Calculations on the (001) surface of BaIrIn2 (Cmcm) (16.1 Å film) with HSE03+SOC (remark: doubtful: it includes the strain energy of another functional's geometry) yield a surface formation energy of 0.8 J/m^2.
Calculations on a 2D slab of Bi2Te3 (R3m, no. 160) (number of layers: 2) with r2SCAN+D3(BJ) yield a cleaving energy of 0.3 J/m^2.
Calculations on a neutral K self-interstitial in K2P3 (Fddd, no. 70) (40-atom simulation cell) with r2SCAN meta-GGA yield a largest atomic shift in the host crystal of 0.514 Å.
Calculations on a 2D slab of MnAsS4 (C2/m, no. 12) (1L) with HSE06 hybrid DFT yield a WF of 5.7 eV.
With DFT (PBEsol), we obtain for the (10-11) BaBi2O6 surface (P-31m, no. 162) (thickness t = 11.1 Å) a conduction band minimum below the vacuum level of 5.6 eV.
With r2SCAN meta-GGA, we obtain for Y incorporated on the Zr sublattice (site 1 of 2) in ordered Hf0.5Zr0.375Ti0.125 (Pmn2_1, no. 31) (1 out of 12) a length of lattice vector a of 10.10 Å, a b lattice parameter of 6.396 Å, a c of 5.543 Å, a mean dopant–neighbour distance over the 12 closest atoms of 3.212 Å and a relative change in volume per atom of 0.920 %.
With DFT (PBEsol), we obtain for the (11-20) ordered Cd0.25Hg0.75Te surface (R3m, no. 160) (thickness t = 6.9 Å) a surface formation energy of 0.2 J/m^2.
Calculations on Sn substituting for Mn in L12 MnNi3 (Pm-3m) (25% Sn) with DFT (PBEsol) yield a near-Fermi-level density of states (DOS, window half-width ≈ 0.4 eV) of 1.075 states/eV per atom, a spin polarisation of the electronic states near the Fermi level of 7.58 %, a net spin magnetisation per cell of 14.34 μB and a largest local magnetic moment (spin contribution) of 3.132 μB.
With WC, we obtain for a neutral Ge vacancy (site 2 of 5) in ordered Sn0.375Ge0.625 (Cm, no. 8) (32-atom simulation cell) a near-Fermi-level density of states (DOS, window half-width ≈ 0.4 eV) of 0.194 states/eV per atom.
With rVV10, we obtain for Hg3InGa2Te3I3 (P31m) a formation energy from the elements of -0.4 eV/atom.
With MVS, we obtain for V4ZnGeC2 (P-6m2) a near-Fermi-level density of states (DOS, window half-width ≈ 0.2 eV) of 0.537 states/eV per atom.
With r2SCAN+D3(BJ)-ATM, we obtain for the (100) surface of MgCu5 (C2/m) (7.8 Å film) (remark: doubtful: it includes the strain energy of another functional's geometry) a surface formation energy of 2.0 J/m^2.
With HSE06 hybrid DFT, we obtain for Sn2Pb2GeSTe4 (Imm2) a calculated energy gap of 0.9 eV.
With DFT (PBEsol), we obtain for Zr substituting for Y in YSc2In3N6 (P4/mmm) (1 in 4) an energy of substitution of -0.9 eV.
Calculations on a thin film exposing the (10-10) face of FeCo4Pt (thickness ≈ 10 Å, Mn substituted for the outermost Co) with DFT (PBEsol) yield a WF of 4.0 eV.
Calculations on a neutral Te vacancy (site 2 of 4) in Pb2SnSeTe2 (P1, no. 1) (24-atom simulation cell) with MGGAC yield a calculated max. energy gap near EF of 0.208 eV and a calculated occupied-unoccupied gap of 0.208 eV.
With r2SCAN meta-GGA, we obtain for a neutral Fe vacancy in Ba2FeNbO6 (Fm-3m, no. 225) (relative to the pure elements, supercell of 40 atoms) (remark: not the ground state) a defect formation enthalpy ΔHf of 8.0 eV.
Calculations on the (100) surface of La2YSb2 (P4/mbm) (12.5 Å film) with DFT (PBEsol) yield an average nearest-neighbour interatomic distance of 3.142 Å, a distance between the top and bottom atomic planes of the slab of 10.77 Å and a separation of the closest pair of atoms of 3.043 Å.
Calculations on Ti2CdAu (P2_1/m, no. 11) with DFT (PBEsol) yield a near-Fermi-level density of states (DOS, window half-width ≈ 0.4 eV) of 0.753 states/eV per atom.
Calculations on a neutral Ni vacancy in ordered Hf0.5Ti0.5Ni2 (F-43m, no. 216) (24-atom simulation cell) with DFT-LDA yield a near-Fermi-level density of states (DOS, window half-width ≈ 0.4 eV) of 1.072 states/eV per atom.
Calculations on As incorporated on the S sublattice (next to 2 Hf and 1 Zr) in a sheet of ordered Hf0.5Zr0.5SSe (1 out of 12) with HSE06 hybrid DFT (remark: doubtful: the k-mesh, or the interpolation on it, may be too coarse) yield a calculated max. energy gap near EF of 1.275 eV.
Calculations on Al2SiTe (I-42d, no. 122) with TASK (remark: doubtful) yield an electron effective mass of 0.33 mₑ.
Calculations on Ba3Ga3Si2NbO14 (P321, no. 150) with HISS yield a calculated max. energy gap near EF of 6.083 eV and a calculated occupied-unoccupied gap of 6.083 eV.
Experiment gives Ba2LaRuO6 (P-1) an ordered moment of 1.96 μB (powder, for Ru, neutron diffraction). With r2SCAN meta-GGA, we obtain for Ba2LaRuO6 (R-3) (remark: not the ground state) a largest local magnetic moment (spin contribution) of 1.820 μB.
With r2SCAN meta-GGA, we obtain for the (010) CoGa2Al6 surface (Immm, no. 71) (thickness t = 11.9 Å) a WF of 4.2 eV.
With HSE06 hybrid DFT, we obtain for Pt incorporated on the Pd sublattice in Sc4Ru3Pd (P4/mmm, no. 123) (1 out of 4) a near-Fermi-level density of states (DOS, window half-width ≈ 0.4 eV) of 0.393 states/eV per atom.
With DFT (PBEsol), we obtain for CsBeF3 (P2_12_12_1, no. 19) a formation energy from the elements of -3.2 eV/atom.
With r2SCAN+D3(BJ), we obtain for a 2D slab of Pd5BiSe2 (I4/mmm, no. 139) (1L) a cleaving energy of 0.7 J/m^2.
With DFT (PBEsol), we obtain for YAgAl (P-6m2, no. 187) a near-Fermi-level density of states (DOS, window half-width ≈ 0.2 eV) of 0.574 states/eV per atom, a Voigt–Reuss–Hill shear modulus of 46.21 GPa, an E_Hill of 116.6 GPa, a C11 of 165.1 GPa, a C12 of 59.88 GPa and a C13 of 49.37 GPa.
Calculations on the (100) Hf5RhSb2 surface (I4/mcm, no. 140) (thickness t = 10.9 Å) with SOGGA yield a WF of 4.1 eV.
With r2SCAN meta-GGA, we obtain for Al incorporated on the Ga sublattice (next to 2 As and 2 Sb) in ordered GaAs0.25Sb0.75 (P-4m2, no. 115) (1 out of 16) an energy of substitution of -0.2 eV.
Calculations on the (010) Rb2LiAs surface (Cmcm, no. 63) (thickness t = 8.2 Å) with r2SCAN meta-GGA yield an E_vac − E_VBM of 1.3 eV.